Computed values

## ordered RbBa0.5Sr0.5Sb in P-4m2
r2SCAN meta-GGA results
static dielectric constant ε0: 9.2

## Ca2PtSe in P4/mmm
DFT (PBEsol) results
remark: doubtful
static dielectric constant ε0: 20.9

## Cu2ZnSiS4 in Pc, -0.75% biaxial strain in the (001) plane
DFT (PBEsol) results
static dielectric constant ε0: 9.6

## YNbO4 in P2/c
r2SCAN+D3(BJ) results
static dielectric constant ε0: 16.3

## Ba2Ag2SeTeH2 in P4mm
DFT (PBEsol) results
static dielectric constant ε0: 15.9

## NaAgLiRhH6 in F-43m
DFT (PBEsol) results
static dielectric constant ε0: 13.6

## ordered Rb0.5K0.5BrF in Cmcm
DFT (PBEsol) results
static dielectric constant ε0: 9.1

## Sb6O8S in R-3
DFT (PBEsol) results
static dielectric constant ε0: 44.9

## SrBi2ZrO6 in R3, under 8 GPa
r2SCAN+D3(BJ)-ATM results
static dielectric constant ε0: 29.6

## GeO2 in Ima2, uniaxially strained by +2% along [100], zero transverse strain
DFT (PBEsol) results
static dielectric constant ε0: 4.5
experimental value: unstrained GeO2 (P42/mnm): static permittivity 14.5 (single crystal, in the basal plane, infrared reflectance)

## ordered In0.5Ga0.5AsO4 in C2
r2SCAN+D3(BJ)-ATM results
static dielectric constant ε0: 5.9

## LaCuSnS3 in P21/m, +1% biaxial strain in the (001) plane
r2SCAN meta-GGA results
remark: doubtful: it relaxed to a cell whose proportions differ from the given one's by over 8%
static dielectric constant ε0: 17.7

## perovskite LaLuO3, uniaxially strained by +2% along [100], zero transverse strain
r2SCAN meta-GGA results
static dielectric constant ε0: 34.8
experimental value: unstrained LaLuO3 (perovskite, Pnma): static permittivity 22 (single crystal)

## Cs2SnBr4I2 in I4/mmm
r2SCAN meta-GGA results
remark: doubtful
static dielectric constant ε0: 6.8

## Ga2Sc2AlN5 in R3m, at 6 GPa
r2SCAN meta-GGA results
static dielectric constant ε0: 39.4

## RbNaO in R-3m
DFT (PBEsol) results
remark: doubtful: it relaxed to a cell whose proportions differ from the given one's by over 8%
static dielectric constant ε0: 8.5